Simulation summary

Formula & Symmetry & System & lab value & Functional & Remark & Result \\
\hline
C2 Si1 Zr1 & P6_3mc & biaxially strained by +1.5% in the (0001) plane & - & GLLB-SC & - & computed band gap 2.0 eV \\
GeSi4 & R3m & +3% uniaxial strain along [0001] & - & SevenNet-0 (machine-learned potential) & - & strain energy 6.655 meV atom⁻¹; uniaxial stress σ (positive in tension) 3.321 GPa \\
ordered AlP0.75As0.25 & Cm & - & - & DFT (PBEsol) & without LO-TO splitting & highest phonon wavenumber at q = 0 (without LO–TO splitting) 430 cm⁻¹ \\
rhombohedral graphite (C) & - & initial space group C2/m & C (diamond): band gap 5.5 eV (indirect, CVD diamond, EELS) & optB86b-vdW & doubtful: the gap is so narrow that the bands may be crossed or inverted & computed band gap 0.0 eV \\
Ba2 O6 Sn1 Ti1 & Pmm2 & biaxially strained by -0.5% in the (010) plane & - & DFT (PBEsol) & - & strain energy 0.699 meV atom⁻¹; direction-averaged in-plane stress σ_ip (positive for tension) -1.403 GPa \\
Ge1 Si1 Ti1 & F222 & - & - & r2SCAN meta-GGA & - & electronic density of states near the Fermi level (within about 0.2 eV) 0.346 states/eV per atom \\
S3 Se1 W1 Zr1 & P3m1 & - & - & rev-vdW-DF2 & - & density 5.991 g/cm^3; mean nearest-neighbour distance 2.516 angstrom; a 3.473 angstrom; lattice constant c 11.95 angstrom; mean distance d_avg of the 6 nearest atoms from the Zr site 2.535 angstrom \\
brookite (TiO2) & - & -2% [001] uniaxial strain & unstrained TiO2 (anatase, I41/amd): hole mass 0.8 m_e & GFN1-xTB (tight binding) & - & directionally averaged hole effective mass (harmonic mean) 2.621 m_0; strain energy 2.450 meV atom⁻¹; uniaxial stress σ (positive in tension) -4.118 GPa \\
C4 Si1 Ta3 & P-43m & - & - & r2SCAN meta-GGA & - & electronic density of states near the Fermi level (within about 0.2 eV) 0.477 states/eV per atom \\
Mg1 S2 Se1 Zn2 & P3m1 & under an applied pressure of 4 GPa & - & DFT (PBE) & - & volume 21 Å3/atom \\
C1 Hf2 O6 & C222 & - & - & DFT (PBEsol) & - & m_e* 0.59 m_0 \\
chalcopyrite ZnSiAs2 & I-42d & biaxially strained by -2% in the (100) plane & unstrained ZnSiAs2 (I-42d): electronic permittivity 10.475 (along c), refractive index 3.1 (experimental value quoted from a compilation) & DFT (PBEsol) & doubtful & average ε_∞ 12.86; mean long-wavelength refractive index 3.586 \\
Mo2ReS3Se3 & - & sheet, -0.75% biaxial strain in its plane & - & DFT (PBEsol) & - & strain energy 0.958 meV atom⁻¹; mean in-plane stress (σ_xx + σ_yy)/2 (negative in compression) -0.368 N/m \\
Ge1 Mg1 O3 & I4/mcm & under an applied pressure of 7.5 GPa & - & DFT (PBE) & - & (V − V_0)/V_0 -3.743 % \\
AuInCr4S8 & F-43m & no spin & - & DFT-LDA & doubtful: it includes the strain energy of another functional's geometry & energy relative to the FM-initialized state 167.8 meV per Cr atom \\
stannite-type Cu2ZnGeS4 & - & cell parameters taken from Cu2ZnSnS4 & unstrained Cu2ZnGeS4 (stannite, I-42m): band gap 2.25 eV (300 K, direct) & rev-vdW-DF2 & doubtful: the gap is so narrow that the bands may be crossed or inverted & computed lowest direct band-gap energy E_dir 0.052 eV \\
ordered W0.75Mo0.25 & R-3m & biaxially strained by +2% in the (0001) plane & - & DFT (PBE) & - & electronic density of states near the Fermi level (within about 0.2 eV) 0.507 states/eV per atom; mean carrier speed at the Fermi energy 7.424 10⁵ m/s; strain energy 19.79 meV atom⁻¹; direction-averaged in-plane stress σ_ip (positive for tension) 9.697 GPa \\
ordered Mg0.5Zn0.5O & P3m1 & 50% unlike-species pairs, P3m1 ordering & - & DFT (PBE) & - & volume 12 Å3/atom \\
AlSb & F-43m & - & band gap 1.63 eV (zincblende) & PBE0@PBE & - & computed band gap 2.4 eV \\
rutile MgF2 & P42/mnm & +1% biaxial strain in the (001) plane & unstrained MgF2 (P42/mnm): volume 10.73 Å³/atom (diffraction) & PBE+D3(BJ) & - & volume 11 Å3/atom \\
Nb1 Se8 Sn3 & P-6m2 & -2.4% [11-20] uniaxial strain & - & PBE+D3(BJ) & - & volume 23 Å3/atom \\
Na2KScF6 & Fm-3m & - & - & DFT (PBEsol) & - & computed band gap 5.2 eV \\
Co3Cu4Ga & P3m1 & - & - & revPBE & - & net magnetization 0.6 μB per atom \\
Al1 Ga2 Sb3 & Imm2 & - & - & rSCAN & - & computed lowest direct band-gap energy E_dir 0.816 eV \\
A15 V3Ge & - & - & - & r2SCAN meta-GGA & - & electronic density of states near the Fermi level (within about 0.2 eV) 1.311 states/eV per atom \\
defect chalcopyrite HgAl2Te4 & - & under an applied pressure of 4 GPa & - & DFT-LDA & - & volume 28 Å3/atom \\
Br6 Cu1 Na2 Pb1 & Fm-3m & - & - & PET-OMat-S (machine-learned potential) & - & volume 33 Å3/atom \\
Ga2SeS & - & sheet, +3% biaxial strain in its plane & - & DFT (PBE) & doubtful & directionally averaged hole effective mass (harmonic mean) 2.361 m_0 \\
Sc2AgSnN4 & P-6m2 & - & - & PET-MAD-S 1.6 (machine-learned potential) & - & ΔE_f -0.7 eV atom⁻¹ \\
In1 N4 Sc2 Y1 & P4mm & - & - & DFT (PBE) & - & ΔE_f -1.3 eV atom⁻¹ \\
SnGeSe2 & Cmc21 & - & - & rev-vdW-DF2 & - & computed band gap 0.3 eV \\
Al2 Hf1 O6 Sr1 & P4/mmm & - & - & r2SCAN meta-GGA & - & m_e* 0.60 m_0 \\